First-principles data

ordered GaP0.2As0.8 in Cm, No. 8 was studied in GFN1-xTB (tight binding), where its G_Hill equals 30.24 GPa, its Young's modulus E in the Hill approximation equals 77.38 GPa, its Poisson's ratio ν_H in the Hill approximation equals 0.280, its empirical Vickers hardness estimate equals 4.566 GPa, its polycrystalline P-wave velocity equals 4.555 km s⁻¹ and its v_t (polycrystal) equals 2.520 km s⁻¹. A free-standing 2D crystal of PtSSe was studied in PET-MAD-S 1.6 (machine-learned potential), where its average in-plane Young's modulus of the sheet equals 64.81 N/m. Within PBE+U, Ca2Mn2Bi6O13 in Pm is found to have a net magnetization of 0.00 μ_B/atom. Within DFT-r2SCAN, ordered Sn0.5Ge0.5Te2 in Cmc21, No. 36 is found to have an E_f of -0.06 eV atom⁻¹. α-Li3N (-3% (10-10) biaxial strain) was studied in DFT-PBEsol, where its low-frequency dielectric constant equals 11.4. In experiments on unstrained Li3N (P6/mmm), the static permittivity is 10.5 (in the basal plane, infrared reflectivity). NiCuAl2 in P2/m (+1% biaxial strain in the (001) plane) was studied in WC, where its electronic DOS in a window of about ±0.2 eV centered on the Fermi energy equals 0.369 states/eV per atom and its Fermi velocity averaged over the Fermi surface equals 6.602 10⁵ m/s. the In-Pt compound InPt in Pm-3m, No. 221 (cell parameters taken from InRh) was studied in DFT-PBEsol, where its calculated band gap E_g equals 0.00 eV. ordered W0.5Mo0.5SeTe in P-6m2, No. 187 was studied in optB88-vdW, where its cell volume per atom equals 24.0 Å³ per atom.